Crystal & Space group & Case & Theory & Remark & Result & experiment \\
\hline
HfO$_3$Sn & P2$_1$/m, monoclinic & - & mBEEF & - & cell volume per atom 14 Å^3/atom & - \\
AlInZr$_2$ & P4/mmm, tetragonal & ε$_{biax}$ = -1% in the (100) plane & PET-MAD-S 1.6 (machine-learned potential) & - & cell volume per atom 20 Å^3/atom & - \\
Pb2ZnSeTe2 & I-4m2 & - & TASK & - & electron effective mass m* 0.60 m₀ & - \\
Pd$_2$SrZn & R$\bar{3}$m, rhombohedral & - & HSE06 & - & DOS within ~0.2 eV of E$_F$ 0.277 states/eV per atom; Fermi velocity averaged over the Fermi surface 8.638 10⁵ m/s & - \\
B2 RuV & - & - & r2SCAN & - & cell volume per atom 13 Å^3/atom & volume 13.50 Å³/atom (diffraction) \\
phi-AgIn$_2$ & - & ε$_{biax}$ = -2% in the (001) plane & LDA (VWN) & - & DOS within ~0.2 eV of E$_F$ 0.385 states/eV per atom & - \\
Mg$_3$PbSeTe$_3$ & P3m1, trigonal & - & r2SCAN & - & harmonic mean of the directional hole effective masses 0.817 m₀ & - \\
Ba2BiNbO6 & C2/m & +1.6% uniaxial strain along [001] & PBEsol & - & cell volume per atom 16 Å^3/atom & - \\
BaCa$_2$Na$_3$P$_2$Sb & Amm2, orthorhombic & - & r2SCAN & - & harmonic mean of the directional hole effective masses 0.451 m₀; highest zone-center phonon frequency of the computed cell 243.2 cm^-1; mixing energy relative to Na$_3$Ba$_3$P$_2$Sb and Na$_3$Ca$_3$P$_2$Sb in the P$\bar{6}$2m structure 12.14 meV/atom & - \\
AlB$_4$Zn & Immm, orthorhombic & - & r²SCAN+D3(BJ) & - & DOS within ~0.2 eV of E$_F$ 0.122 states/eV per atom & - \\
CoNiTiZn & F222, orthorhombic & - & optPBE-vdW & - & cell volume per atom 13 Å^3/atom & - \\
As$_4$GaIn$_4$P & Imm2, orthorhombic & - & PBEsol & - & lowest optical phonon frequency at Γ (imaginary shown as negative) 42.21 cm^-1 & - \\
C$_3$TaTi$_5$ & P31m, trigonal & - & LDA & - & calculated VBM–CBM gap 0.0 eV & - \\
LiN3 & R-3m & - & HSE06 & - & cell volume per atom 11 Å^3/atom & - \\
O$_3$SbY & R3m, rhombohedral & - & MACE-MPA-0 (machine-learned potential) & - & E$_{form}$ -2.6 eV atom⁻¹ & - \\
HfO$_2$ (hafnium oxide) & Pnma, orthorhombic & - & PBEsol & doubtful: two programs disagree under PBEsol & cell volume per atom 11 Å^3/atom & HfO2 (P21/c): volume 11.53 Å³/atom (diffraction) \\
Y3Pt2Zn & P4/mmm & - & PBEsol & - & lowest optical phonon frequency at Γ (imaginary shown as negative) 60.69 cm^-1 & - \\
Au$_2$GeS$_3$ & Cc, monoclinic & - & PBEsol & - & Debye temperature from elastic constants 165.6 K & - \\
GaAl5PAs5 & P3m1 & - & r2SCAN & without LO-TO splitting & top zone-centre optical mode 443 cm^-1 & - \\
O$_4$W$_2$Zn & Fd$\bar{3}$m, cubic & ε$_{biax}$ = -0.75% in the (111) plane & PET-MAD-S 1.6 (machine-learned potential) & - & lowest optical phonon frequency at Γ (imaginary shown as negative) -503.5 cm^-1 & - \\
CaCoGe$_2$Mn & I$\bar{4}$m2, tetragonal & ε$_{biax}$ = +0.5% in the (001) plane & PBEsol & - & DOS within ~0.2 eV of E$_F$ 0.521 states/eV per atom; near-E$_F$ spin polarization -22.18 %; largest local spin magnetic moment μ$_{spin}$ 2.398 Bohr magnetons; strain energy 0.395 meV/atom; mean in-plane normal stress in the tension-positive convention 0.684 GPa & - \\
In2Ga2AlP5 & Imm2 & - & PET-OMAD-S+D3(BJ) (machine-learned potential) & - & lowest optical phonon frequency at Γ (imaginary shown as negative) 53.83 cm^-1; average κ$_L$ at 300 K 21.80 W/mK; mean phonon thermal conductivity κ$_{ph}$ at 300 K, excluding phonon-isotope scattering 22.03 W/mK & - \\
Al$_4$CuIr & R$\bar{3}$m, rhombohedral & - & HSE06 & without LO-TO splitting & top zone-centre optical mode 322 cm^-1 & - \\
HgNaSbTe$_4$ & I$\bar{4}$, tetragonal & - & HSE12s & - & cell volume per atom 41 Å^3/atom & - \\